Within LDA, Al3 Pt1 (space group Cmcm) is found to have an atomic volume of 14.7 Å3/atom.
Br5 Hf1 I1 Rb2 (space group I4mm) was studied in vdW-DF3-opt1, where its atomic volume equals 33.8 Å3/atom.
Within LDA, Pb3ZnS3Te (space group Pm) is found to have an atomic volume of 29.8 Å3/atom.
C1 Si5 (space group Cmc2₁) was studied in r2SCAN, where its atomic volume equals 17.8 Å3/atom.
Within r2SCAN+D3(BJ)-ATM, Ta5Nb2 (space group R-3m) is found to have an atomic volume of 17.9 Å3/atom.
Within LDA, Pt1 Ru1 (space group P4/mmm) is found to have an atomic volume of 13.9 Å3/atom.
Mg2 Pb1 Sb4 Si1 (space group I-4) (+1.6% biaxial strain in the (001) plane) was studied in r2SCAN, where its atomic volume equals 33.6 Å3/atom.
Measurements on unstrained TiSe2 (P-3m1) find a volume of 21.60 Å³/atom (diffraction). 1T-TiSe2 (space group P-3m1) (+3.6% uniaxial strain along [11-20]) was studied in rVV10, where its atomic volume equals 22.8 Å3/atom.
In experiments on La4 O4 Se3 (Amm2), the volume is 21.19 Å³/atom (diffraction). Within r2SCAN, La4 O4 Se3 (space group Amm2) is found to have an atomic volume of 21.2 Å3/atom.
SrCaCu2Si2 (space group P4mm) was studied in r2SCAN, where its atomic volume equals 20.5 Å3/atom.
Ag1 Cu2 Y3 (space group P4/mmm) was studied in r2SCAN+D3(BJ)+SOC, where its atomic volume equals 21.3 Å3/atom.
In the lab, Ta2O5 (Pmmm) at ambient pressure shows a volume of 12.73 Å³/atom (diffraction). Ta2O5 (space group Pmmn) (at 20 GPa) was studied in r2SCAN, where its atomic volume equals 12.9 Å3/atom.
Within HSE06, Al1 Mn1 Sn1 (space group P4₂/mmc) (remark: doubtful) is found to have an atomic volume of 20.9 Å3/atom.
Au1 Mg1 Sb1 (space group F-43m) was studied in PBEsol, where its atomic volume equals 22.4 Å3/atom.
tetragonal strontium hafnium oxide (space group I4/mcm) (-1.5% biaxial strain in the (110) plane) was studied in optB88-vdW, where its atomic volume equals 13.4 Å3/atom.
In the lab, O6 Sn1 Ta2 (Cc) shows a volume of 12.85 Å³/atom (diffraction). O6 Sn1 Ta2 (space group C2/c) was studied in HSE06, where its atomic volume equals 13.0 Å3/atom.